DFT results

Calculations on neodymium hafnate in Fd3̄m with r2SCAN+D3(BJ) yield a volume of 13.6 Å³ per atom.
With DFT (LDA), we obtain for Ge2Sc2Te5 in P-3m1 (+1.5% uniaxial strain along [0001]) a volume of 26.8 Å³ per atom.
Calculations on TiSi2O6 in C222 (-2% biaxial strain in the (001) plane) with DFT-PBEsol yield a volume of 15.5 Å³ per atom.
Calculations on Pb₂CGe in P3m1 with MACE-MPA-0 (machine-learned potential) yield a volume of 25.0 Å³ per atom.
With DFT-PBE, we obtain for wurtzite aluminum phosphide in P6₃mc a volume of 20.9 Å³ per atom.
Calculations on Pt₂Mo in Immm (-1.2% equibiaxial strain in (001)) with DFT-PBE yield a volume of 15.1 Å³ per atom. Experiment gives unstrained Pt2Mo (Immm) a volume of 14.77 Å³/atom (diffraction).
With PET-OMAD-S+D3(BJ) (machine-learned potential), we obtain for BiSbSe₂Te in R3m (+1.2% equibiaxial strain in (0001)) a volume of 27.4 Å³ per atom.
Calculations on CaSr₃Se₄ in Cmmm with PET-OMAD-S+D3(BJ) (machine-learned potential) yield a volume of 27.5 Å³ per atom.
Calculations on FeNi₃ in I4/mmm (-1.2% equibiaxial strain in (001)) with EAM (force field) yield a volume of 10.4 Å³ per atom. In experiments on unstrained FeNi3 (Pm-3m), the volume is 11.14 Å³/atom (diffraction).
Calculations on Ti4Fe2O in C2/m (+1.5% biaxial strain in the (001) plane) with PET-OMAD-S (machine-learned potential) yield a volume of 12.9 Å³ per atom. Measurements on unstrained Ti4Fe2O (Fd-3m) find a volume of 12.82 Å³/atom (diffraction).
Calculations on AgLi₃Cl₃Br in I4mm (under uniaxial strain of +2% in the [110] direction) with PBE+D3 yield a volume of 19.4 Å³ per atom.
Calculations on Ge₃Si in Cm with DFT (LDA) yield a volume of 21.2 Å³ per atom.
With DFT-PBE, we obtain for cubic double perovskite NbLuPb₂O₆ a volume of 14.6 Å³ per atom.
With PBE+D3(BJ), we obtain for MgSn₅O₆ in P4mm (pressurized to 8 GPa) a volume of 14.8 Å³ per atom.
With PET-OMAD-S (machine-learned potential), we obtain for ZrPt3Si3Ge in Pm a volume of 15.7 Å³ per atom.
Calculations on ThRu2Ge2 in I4/mmm (-0.8% uniaxial strain along [110]) with PET-OMat-S (machine-learned potential) yield a volume of 18.4 Å³ per atom.